monoclinic MgHfTiO₅(001) (C2/m), 10.1 Å film | DFT (PBE) | EA 3.99 eV
ScGe2SbTe5 (P3m1), In substituting for Ge (site 2 of 2), 1 in 8 | rev-vdW-DF2 | substitution energy E_sub -0.12 eV
Al2PAs (R3m), (11-20) surface, 9.9 Å film | DFT (PBEsol) (remark: doubtful: it includes the strain energy of another functional's geometry) | γ_surf 0.89 J/m2
monoclinic In₃Al₃S₂Se₄ (Cm) | PBE+D3(BJ) | average volume per atom 25.6 Å³/atom
tetragonal LaCo₂C₂ (I4/mmm) | DFT (PBEsol) | lattice parameter along the a axis 3.334 angstrom | c-axis lattice parameter 10.61 angstrom
Janus PtSSe, 2D form, 3 layers | DFT (r2SCAN) (remark: doubtful) | ionization potential (IP) 5.86 eV
tetragonal Fe₂PBr (P4mm), 2D form, 3 layers | PBE+D3(BJ) | net magnetic moment μ 1.15 μ_B/atom
tetragonal ZnCuF₄ (I4/mcm) | hybrid DFT (HSE06) | computed band gap 5.02 eV
rhombohedral ordered W₀.₂₅Mo₀.₇₅(0001) (R3̄m), 5.4 Å film | DFT (PBE) (remark: doubtful: it includes the strain energy of another functional's geometry) | γ_surf 3.26 J/m2
Sn5Si2Ge3 (R3m) | PET-OMat-S (machine-learned potential) | heat of formation 0.14 eV atom⁻¹
LiAg2 (P-3m1), (0001) surface, 13.6 Å film | DFT (PBE) | avg. NN distance r_NN 2.751 angstrom | slab thickness between the outermost nuclei 11.17 angstrom | separation of the closest pair of atoms 2.746 angstrom
rhombohedral LiF₂H (R3̄m), point defect Cd_Li, 1 in 16 | DFT (PBE) | net spin magnetisation per cell 1 Bohr magnetons | highest spin moment of any atom 0.237 Bohr magnetons
triclinic ordered Sb₂S₀.₅Te₂.₅ (P1), point defect S_Te⁰ (site 4 of 5), 30-atom cell | PBE+D3(BJ) | mean radial displacement of the defect's first coordination shell (positive outward) -0.093 angstrom | max. displacement of host atoms 0.140 angstrom
YSc2N3 (P-3m1), O substituting for N (next to 3 Sc and 3 Y), 1 in 12 | DFT-LDA (remark: doubtful: it includes the strain energy of another functional's geometry) | substitution energy E_sub -3.42 eV
cubic sodium iodide (NaI) (Fm3̄m), (110)-oriented surface, 6.8 Å film | DFT (r2SCAN) | EA 2.02 eV [experiment: NaI (Fm-3m): electron affinity = 1.5 eV]
rhombohedral CoPd(112̄0) (R3̄m), 8.0 Å film | DFT (PBE) | net magnetic moment μ 1.13 μ_B/atom
rhombohedral GeSb₂SeTe₃ (R3m), 2D form, 1 layer | hybrid DFT (HSE06) | computed minimum direct band gap 0.723 eV
monoclinic ScInYGaN₄ (P2/m), point defect V_Y⁰, 32-atom cell, from the pure elements | PET-OMat-S (machine-learned potential) | E_form 7.58 eV
LaZn3Si2 (P6/mmm), neutral Si vacancy, 36-atom cell | DFT (PBEsol) | average DOS within approximately ±0.4 eV of the Fermi level 0.429 states/eV per atom
rhombohedral Zr₅Al₂C₃ (R3̄m) | DFT (PBEsol) (remark: doubtful: it relaxed to a cell whose proportions differ from the given one's by over 8%) | average DOS within approximately ±0.4 eV of the Fermi level 0.359 states/eV per atom
Y2ScInN4 (R3m) | PET-MAD-S 1.6 (machine-learned potential) | elastic stiffness c44 90.63 GPa
monoclinic CsRbLi₄I₆ (C2/m) | DFT (PBE) | harmonic mean of the directional hole effective masses 0.766 m0 | Γ-point frequency of the computational cell's topmost phonon branch 283.6 cm-1
BaSrMgTeO6 (F-43m) | PBEsol0 | computed largest energy gap near the Fermi level 4.580 eV | computed HOMO-LUMO energy gap ΔE_HL 4.580 eV
tetragonal Pb₂MgMoO₆ (I4/m) | CHGNet 0.3.0 (machine-learned potential) | average volume per atom 13.1 Å³/atom
MnFe2 (Fmmm) | PET-OMat-S (machine-learned potential) | average volume per atom 11.2 Å³/atom
monoclinic WMo₂S₃Se₃ (Cm) | PBE+D3(BJ) | average volume per atom 18.4 Å³/atom
tetragonal MoGeSi(100) (I4mm), 8.2 Å film | DFT (PBEsol) | average DOS within approximately ±0.2 eV of the Fermi level 0.665 states/eV per atom
CoNiSi2, (010) film, about 12 Å thick (on the ordered crystal's own axes), with Pt for the outermost Co | DFT (PBE) | vacuum work function 4.60 eV
tetragonal lanthanum copper oxysulfide (LaCuOS) (P4/nmm) | DFT (PBE) | lattice parameter along the a axis 3.996 angstrom | c-axis lattice parameter 8.554 angstrom [experiment: a = 3.996, c = 8.517 Å (powder, X-ray diffraction)]
ordered BiSbSe₀.₅Te₂.₅, 2D form | WC | EA 4.52 eV
rhombohedral AgScS₂ (R3m), point defect V_Sc⁰, 28-atom cell, from the pure elements | MS2 (remark: doubtful: it includes the strain energy of another functional's geometry) | E_form 8.13 eV
orthorhombic NbPS(001) (Immm), 17.8 Å film | DFT (PBE) | γ_surf 1.25 J/m2